Calculated properties

Ta3Al (Cmcm) / r2SCAN / volume: 17.3 Å3/atom
CoRhAs2 (Pmn2_1, no. 31) / PBEsol / N(E) within ~0.4 eV of EF: 0.543 states/eV per atom / Hill shear modulus: 71.59 GPa / Young's modulus E in the Hill approximation: 189.1 GPa / max. Γ phonon freq. (computed cell): 301.1 cm-1 / RhAs–CoAs mixing energy (Pnma endmembers as reference): 41.22 meV atom⁻¹ / Poisson's ratio (Voigt–Reuss–Hill average): 0.321
rutile-type SiO2 / PBEsol / mass density: 4.228 g/cm^3 / average nearest-neighbor distance ⟨dNN⟩: 1.768 Å / cell length a: 4.194 Å / c-axis length: 2.683 Å / shortest interatomic distance involving Si: 1.768 Å; vs experiment: density = 4.3 g/cm³ (stishovite), a = 4.179, c = 2.665 Å (powder)
Sc3Si (Pm-3m, no. 221) / TPSS / volume: 19.6 Å3/atom